DFT results

Within r2SCAN, monoclinic Ti₄NO (P2/m) is found to have a volume of 12.2 Å3/atom. orthorhombic Mg₂PtO₄ (Cmmm) was studied in PBEsol (remark: doubtful), where its electron effective mass equals 0.75 m_e. In experiments on Li3Sb (Fm-3m), the thermal conductivity is 2 W/(m K) (polycrystal, 98% dense, 300 K, less the electrons' part, laser flash with Dulong-Petit heat capacity). Within PBEsol, beta-trilithium antimonide is found to have a direction-averaged lattice contribution to the thermal conductivity at 300 K of 3.058 W/m-K and an isotopically pure lattice thermal conductivity κ_pure at 300 K, averaged over x, y and z of 3.088 W/m-K. Within PBEsol, rhombohedral ordered Na₀.₈Li₀.₂I (R3̄m) is found to have a low-frequency dielectric constant of 9.0.